Simulation summary

In the lab, unstrained GaN (P63mc) shows a volume of 11.52 Å³/atom (diffraction). At the PBEsol level, GaN (uniaxially strained by +2.4% along [11$\bar{2}$0]) shows an atomic volume of 12 Å^3/atom.
According to r²SCAN, perovskite LaYO$_3$ ((001) in-plane biaxial strain of +1.2%) (remark: without LO-TO splitting) has a highest phonon wavenumber at q = 0 (without LO–TO splitting) of 600 cm-1.